At the PET-OMAD-S (machine-learned potential) level, rhombohedral NaYAsBr (R3m) shows a lowest optical phonon at the zone centre (negative if imaginary) of 73.80 cm⁻¹.
According to PBEsol, orthorhombic Sn (Cmcm) has a lowest optical phonon at the zone centre (negative if imaginary) of 17.16 cm⁻¹.
According to r2SCAN, orthorhombic BaAg2ZrTe4 (Cmm2) has a lowest optical phonon at the zone centre (negative if imaginary) of 27.41 cm⁻¹.
At the PBEsol level, PbRuO3 (Pm-3m) shows a lowest optical phonon at the zone centre (negative if imaginary) of -84.68 cm⁻¹.
According to GFN1-xTB (tight binding), cubic Cu4Br3Cl (Pm-3m) has a lowest optical phonon at the zone centre (negative if imaginary) of 49.81 cm⁻¹.
According to PET-OMat-S (machine-learned potential), orthorhombic NbMoIrAg (Pmm2) has a lowest optical phonon at the zone centre (negative if imaginary) of 38.36 cm⁻¹.
At the PBE level, SnGa7 (R3) shows a lowest optical phonon at the zone centre (negative if imaginary) of 30.87 cm⁻¹.
At the SevenNet-0 (machine-learned potential) level, rhombohedral Rb3CuO2 (R-3c) shows a lowest optical phonon at the zone centre (negative if imaginary) of 39.65 cm⁻¹.
According to PBEsol, monoclinic SnSiO4 (P2_1) has a lowest optical phonon at the zone centre (negative if imaginary) of -29.78 cm⁻¹.
According to PBE+D3(BJ), rhombohedral Al2TeSe (R3m) (cell parameters taken from Ga2TeSe) has a lowest optical phonon at the zone centre (negative if imaginary) of 56.05 cm⁻¹.
At the EAM (force field) level, orthorhombic TiTaAl2 (Pmmm) (at 6 GPa) (remark: doubtful: it relaxed to a cell whose proportions differ from the given one's by over 8%) shows a lowest optical phonon at the zone centre (negative if imaginary) of -63.64 cm⁻¹.
At the MACE-MPA-0+D3(BJ) (machine-learned potential) level, hexagonal Cs2Zn3N2Se (P6/mmm) shows a lowest optical phonon at the zone centre (negative if imaginary) of -98.80 cm⁻¹.
According to PBEsol, tetragonal MgSiP2 (I-42d) (cell parameters taken from MgSiAs2) has a lowest optical phonon at the zone centre (negative if imaginary) of 132.2 cm⁻¹, a mean electronic relative permittivity of 9.145 and a long-wavelength refractive index (mean over directions) of 3.024. Experimentally, unstrained MgSiP2 (I-42d) has an electronic permittivity of 7.423 (single crystal, in the basal plane, ellipsometry).
According to MACE-MPA-0 (machine-learned potential), monoclinic Ag2P2S3Te3 (Cm) has a lowest optical phonon at the zone centre (negative if imaginary) of 16.97 cm⁻¹.
According to Tersoff (force field), rhombohedral SiGe (R-3m) (uniaxially strained by +2% along [11-20]) has a lowest optical phonon at the zone centre (negative if imaginary) of 122.8 cm⁻¹.
According to PBEsol, cubic Sr2CaMoO6 (Fm-3m) has a lowest optical phonon at the zone centre (negative if imaginary) of -184.0 cm⁻¹.
According to PET-OMAD-S+D3(BJ) (machine-learned potential), α-TiNBr (under biaxial strain of +1.5% in the (001) plane) has a lowest optical phonon at the zone centre (negative if imaginary) of 72.87 cm⁻¹.
At the r2SCAN level, hexagonal LaB2 (P6/mmm) (under biaxial strain of +3% in the (11-20) plane) shows a lowest optical phonon at the zone centre (negative if imaginary) of 251.1 cm⁻¹.
According to PBE, rutile (TiO2) ((100) in-plane biaxial strain of +3%, no out-of-plane cell relaxation) has a lowest optical phonon at the zone centre (negative if imaginary) of -221.8 cm⁻¹.
At the PBEsol level, cubic CuMg (Pm-3m) ([001], [110] shear strain component = +2.25%) shows a lowest optical phonon at the zone centre (negative if imaginary) of 233.3 cm⁻¹.
At the WC level, tetragonal YScN2 (P4/mmm) (uniaxially strained by +1.6% along [110]) shows a lowest optical phonon at the zone centre (negative if imaginary) of -185.8 cm⁻¹.
At the vdW-DF-cx level, rhombohedral Al2NP (R3m) (under biaxial strain of -1.2% in the (0001) plane) shows a lowest optical phonon at the zone centre (negative if imaginary) of 144.7 cm⁻¹.
At the SevenNet-0 (machine-learned potential) level, monoclinic Nb3WO8 (C2/m) (remark: doubtful: it relaxed to a cell whose proportions differ from the given one's by over 8%) shows a lowest optical phonon at the zone centre (negative if imaginary) of -124.8 cm⁻¹.
According to PET-OMat-S (machine-learned potential), cubic perovskite CaMoO3 (cell parameters taken from SrMoO3) has a lowest optical phonon at the zone centre (negative if imaginary) of -122.8 cm⁻¹.